Calculated properties

Compound	Symmetry	System	Method	Result	experiment
Ag3CoF7	P1	-	hybrid DFT (HSE06)	calculated min. direct gap 1.30 eV	-
LaO3	Cmcm	-	hybrid DFT (HSE06)	calculated min. direct gap 1.95 eV	-
ZnSrSbF	P4/nmm	-	GW (G₀W₀@HSE06)	calculated min. direct gap 1.01 eV	-
Cu2HgGeSe3S	Cm	-	GW (G₀W₀@HSE06)	calculated min. direct gap 0.80 eV	-
Rb3Ti3O20P5	Pca2_1	with r2SCAN cell and atomic positions	G₀W₀@r²SCAN, plus r²SCAN's shift by spin-orbit coupling	calculated min. direct gap 5.04 eV	band gap = 3.54 eV (orthorhombic, UV-Vis diffuse reflectance)
Rb8Br4Cl3	C2/m	-	r²SCAN+rVV10	calculated min. direct gap 0.82 eV	-
InCs6S4	P6_3mc	-	r²SCAN+rVV10	calculated min. direct gap 0.55 eV	-
chalcopyrite InCuS2	-	with r2SCAN cell and atomic positions	G₀W₀@HSE06	calculated min. direct gap 1.48 eV	band gap = 1.5 eV (chalcopyrite)
KRb2F6	Amm2	-	DFT (r2SCAN)	calculated min. direct gap 2.58 eV	-
BiAgCa	P6_3mc	-	GW (G₀W₀@HSE06)	calculated min. direct gap 0.18 eV	-
ceria (CeO2)	-	with r2SCAN cell and atomic positions	G₀W₀@HSE06	calculated min. direct gap 3.91 eV	smallest direct gap = 3.27 eV (cubic fluorite, powder, UV-vis absorption)
2H-InCuO2	P6_3/mmc	-	GW (G₀W₀@r²SCAN)	calculated min. direct gap 2.57 eV; calculated electronic band gap Eg with SOC included 1.77 eV; calculated lowest direct bandgap including spin-orbit interaction 2.52 eV	-
As2Te2S	P-1	-	GW (G₀W₀@r²SCAN)	calculated min. direct gap 1.07 eV; calculated electronic band gap Eg with SOC included 0.87 eV; calculated lowest direct bandgap including spin-orbit interaction 1.05 eV	-
MnBiO3	C2/c	-	PBE0	calculated min. direct gap 2.98 eV	band gap = 0.9 eV (monoclinic distorted perovskite, powder, soft X-ray emission and absorption)
V2Ba2Te2O11	P2_1/m	with r2SCAN cell and atomic positions	evGW0	calculated min. direct gap 5.71 eV	-
marcasite-type RuSb2	Pnnm	with r2SCAN cell and atomic positions	G₀W₀@r²SCAN, plus r²SCAN's shift by spin-orbit coupling	calculated min. direct gap 0.84 eV	smallest direct gap = 0.79 eV (orthorhombic marcasite-type, single crystal, along c, infrared reflectivity)